Calculated properties

Formula & Symmetry & Case & Functional & Remark & Result & expt. \\
\hline
VPd & P4/mmm & - & RPA@PBEsol & doubtful: it includes the strain energy of another functional's geometry & formation energy -0.3 eV/atom & - \\
CoIn4 & Im-3m & - & r2SCAN & - & net magnetic moment 0.3 μB/atom & - \\
hexagonal HgMoF$_{6}$ & P6$_{3}$/mmc & - & rev-vdW-DF2 & - & median energy of the optical transitions 0.939 eV; energy relative to the R-3 structure 1.12 meV/atom & - \\
PbMoO4 & I41/a & at 16 GPa & PBEsol & - & volume 13 Å³/atom & PbMoO4 (I41/a) at ambient pressure: volume 14.88 Å³/atom (diffraction) \\
C4H12Br4CuN2 & C2/c & at 12 GPa & LDA & - & net magnetic moment 0.0 μB/atom & - \\
SrCrFeP2 & I-4m2 & - & PBEsol & without LO-TO splitting & highest zone-center phonon frequency 427 cm-1 & - \\
Mg6TiO8 & Fm-3m & +2% uniaxial strain along [001], other dimensions held & HSE06 & - & calculated smallest direct gap 5.573 eV; hole mass (harmonic mean over directions) 1.892 m_e; energy relative to the unstrained cell 2.972 meV/atom; uniaxial stress, positive in tension 4.613 GPa & - \\
SiSb4Te7 & P-3m1 & +2.4% biaxial strain in the (0001) plane & r2SCAN+rVV10 & - & calculated band gap 0.2 eV & - \\